DFT results

A (001) film of AlN (about 10 Å thick) was studied in r2SCAN+rVV10, where its IP equals 4.99 eV.
The (100) face of K₂PdAs₂ (Cmcm, #63) (13.2 Å thin film) was studied in RPBE, where its IP equals 2.46 eV.
The (110) surface of Cs2BrI (P4/mmm) (9.3 Å film) was studied in PBE+SOC, where its IP equals 4.83 eV.
The (112̄0) face of ordered Ga₀.₅Al₀.₅N (R3m, #160) (6.3 Å thin film) was studied in LDA, where its IP equals 6.02 eV.
In experiments on the (10-10) surface of ZnO (P63mc), the ionisation energy is 7.82 eV ((10-10) face). Within PW91, the (101̄0) face of B4 ZnO (8.4 Å thin film) is found to have an IP of 5.94 eV.
Within HSE06@PBE, the (001) face of MgSn₂O₅ (Cmcm, #63) (15.3 Å thin film) is found to have an IP of 7.88 eV.
The (110) face of diamond cubic Si (Fd3̄m, #227) (13.6 Å slab, dangling bonds saturated with H) was studied in PBE, where its IP equals 4.67 eV.
The (010) surface of Sc2InGaN4 (P21/m) (7.9 Å film) was studied in HSE06, where its IP equals 4.45 eV.
Within PBEsol, the (112̄0) face of CdHgSeTe (P3m1, #156) (8.8 Å thin film) is found to have an IP of 5.37 eV.
The (112̄0) face of GaBAsSb (R3m, #160) (3.8 Å thin film) was studied in PBE+D3, where its IP equals 5.07 eV.
The (010) face of GeSiN₂O (Cm, #8) (7.5 Å thin film) was studied in PBE+D3(BJ), where its IP equals 6.35 eV.
Within PBEsol, the (010) surface of MgZnO2 (C2/m) (6.0 Å film) is found to have an IP of 4.94 eV.
Within AM05, the (101̄0) face of ScNbC₂ (R3̄m, #166) (3.7 Å thin film) is found to have an IP of 3.30 eV.
Within LDA, a freestanding sheet of SnSe₂ is found to have an IP of 6.18 eV.
Within r2SCAN, the (100) face of ordered In₀.₅Ga₀.₅Sb (Pmn2₁, #31) (6.7 Å thin film) is found to have an IP of 4.85 eV.
Within HSE06, the (112̄0) face of GaAl₂As₂Sb (P3m1, #156) (4.1 Å thin film) is found to have an IP of 5.76 eV.